formula & symmetry & case & functional & result & lab value \\
\hline
ordered Sc$_{0.5}$Ga$_{0.5}$N & R$\bar{3}$m & $\mathrm{Sn_{Ga}}$, 1-in-7 replacement & PBE & energy of substitution 1.83 eV & - \\
Sn$_{2}$GeSiO$_{8}$ & Cmmm & $\mathrm{V_{O}}^{×}$ (next to 1 Ge and 2 Sn), 24-atom simulation cell, with respect to the elemental phases & PBEsol & defect formation enthalpy ΔH$_{f}$ 3.94 eV & - \\
InCu$_{3}$O$_{2}$ & R$\bar{3}$m & - & PBEsol & lattice parameter a 5.739 Å; lattice parameter c 9.733 Å; crystallographic density D$_{x}$ 6.055 g/cm³; ⟨d$_{NN}$⟩ 1.940 Å; smallest interatomic separation 1.838 Å & - \\
chalcopyrite copper indium diselenide & - & - & PBEsol & lattice parameter a 5.774 Å; lattice parameter c 11.59 Å & a = 5.784, c = 11.622 Å (300 K, powder X-ray diffraction) \\